{"formula": "Li2MnO3", "sg": "C2/m", "xc": "PET-OMat-S (machine-learned potential)", "remark": "not the ground state", "atomic volume [Å3/atom]": 12, "observed": "Li2MnO3 (C2/c): volume 8.30 Å³/atom (diffraction)"}
{"formula": "8H-zinc(II) sulfide", "sg": "#186", "case": "+2.4% (0001) biaxial strain", "xc": "Stillinger-Weber (force field)", "atomic volume [Å3/atom]": 20, "observed": "unstrained ZnS (8-layer polytype, P63mc): volume 19.71 Å³/atom (diffraction)"}
{"formula": "NiAlW₂", "sg": "#25", "case": "under 8 GPa", "xc": "EAM (force field)", "atomic volume [Å3/atom]": 15}
{"formula": "MgZnAl4O8", "sg": "F-43m", "xc": "SevenNet-0 (machine-learned potential)", "atomic volume [Å3/atom]": 10}
{"formula": "IrCo3Si4", "sg": "R3", "case": "-2% biaxial strain in the (0001) plane", "xc": "GGA-PBE", "atomic volume [Å3/atom]": 11}
{"formula": "Nb₂BAs", "sg": "#194", "xc": "MACE-MPA-0 (machine-learned potential)", "atomic volume [Å3/atom]": 15}
{"formula": "Ba2BiTaO6", "sg": "R-3", "case": "+2% biaxial strain in the (0001) plane", "xc": "GGA-PBE", "atomic volume [Å3/atom]": 17}
{"formula": "AlSc₂Y₂N₅", "sg": "#160", "xc": "MACE-MPA-0 (machine-learned potential)", "atomic volume [Å3/atom]": 12}
{"formula": "MoSiC2", "sg": "P3m1", "case": "-1.5% uniaxial strain along [0001]", "xc": "GGA-PBEsol", "atomic volume [Å3/atom]": 11}
{"formula": "AlIn₂N₃", "sg": "#164", "case": "under 2 GPa", "xc": "LDA", "atomic volume [Å3/atom]": 11}
{"formula": "ZnSnTe₂", "sg": "#187", "xc": "LDA", "atomic volume [Å3/atom]": 36}
{"formula": "MoHfC₂", "sg": "#123", "xc": "GGA-PBEsol", "atomic volume [Å3/atom]": 11}
{"formula": "WRu3O8", "sg": "P2/m", "xc": "GGA-PBEsol", "atomic volume [Å3/atom]": 11}
{"formula": "B2 MnNi", "case": "under 20 GPa", "xc": "GGA-PBE", "atomic volume [Å3/atom]": 11, "observed": "MnNi (Pm-3m) at ambient pressure: volume 13.23 Å³/atom (diffraction)"}
{"formula": "LiInO2", "sg": "I41/amd", "case": "-1.5% biaxial strain in the (001) plane", "xc": "PBEsol+D3(BJ)", "atomic volume [Å3/atom]": 11}
{"formula": "ordered Al₀.₆Ga₀.₄P₀.₂As₀.₈", "sg": "#160", "xc": "GGA-PBEsol", "atomic volume [Å3/atom]": 22}
{"formula": "MnP-type nickel monogermanide", "xc": "GGA-PBEsol", "atomic volume [Å3/atom]": 13, "observed": "volume 13.40 Å³/atom (diffraction)"}
{"formula": "ordered Cs₀.₅K₀.₅Cl", "sg": "#166", "case": "under 4 GPa", "xc": "r²SCAN", "atomic volume [Å3/atom]": 31}
{"formula": "Pb2CuCdO4", "sg": "P4/mmm", "case": "at 6 GPa", "xc": "LDA", "atomic volume [Å3/atom]": 15}
{"formula": "NbFeS₄", "sg": "#187", "case": "magnetic ordering: ferromagnetic", "xc": "PBE+D3(BJ)", "atomic volume [Å3/atom]": 17}
{"formula": "RhRu₅", "sg": "#187", "xc": "GGA-PBEsol", "atomic volume [Å3/atom]": 13}
{"formula": "Ta2NbW2C5", "sg": "R-3m", "xc": "PET-MAD-S 1.6 (machine-learned potential)", "atomic volume [Å3/atom]": 11}
{"formula": "aluminium antimonate (AlSbO₄)", "sg": "#152", "case": "-3% (0001) biaxial strain", "xc": "PET-OMAD-S (machine-learned potential)", "atomic volume [Å3/atom]": 15}
{"formula": "ordered Ta₀.₅Nb₀.₅N", "sg": "#187", "xc": "PET-OMAD-S (machine-learned potential)", "atomic volume [Å3/atom]": 10}
{"formula": "α-titanium aluminium carbide 312", "xc": "GGA-PBE", "atomic volume [Å3/atom]": 13}
{"formula": "copper (Cu)", "sg": "#225", "xc": "GGA-PBE", "atomic volume [Å3/atom]": 12, "observed": "volume 11.60 Å³/atom (diffraction)"}
{"formula": "IrPt2Ni5Si8", "sg": "Pm", "case": "-2.4% biaxial strain in the (001) plane", "xc": "GGA-PBEsol", "atomic volume [Å3/atom]": 13}
{"formula": "Pb₃Sn₂Ge₅", "sg": "#119", "xc": "LAK", "atomic volume [Å3/atom]": 33}
{"formula": "NiAs-type MoN", "sg": "P63/mmc", "case": "+1% biaxial strain in the (0001) plane", "xc": "PET-OMat-S (machine-learned potential)", "atomic volume [Å3/atom]": 10, "observed": "unstrained MoN (P63mc): volume 10.01 Å³/atom (diffraction)"}
{"formula": "Sn2CGe", "sg": "R3m", "xc": "GGA-PBE", "atomic volume [Å3/atom]": 23}
{"formula": "rock-salt RbI", "sg": "Fm-3m", "xc": "r²SCAN", "atomic volume [Å3/atom]": 51, "observed": "volume 49.21 Å³/atom (diffraction)"}
{"formula": "SnHfCd₄O₈", "sg": "#10", "xc": "MACE-MPA-0 (machine-learned potential)", "atomic volume [Å3/atom]": 13}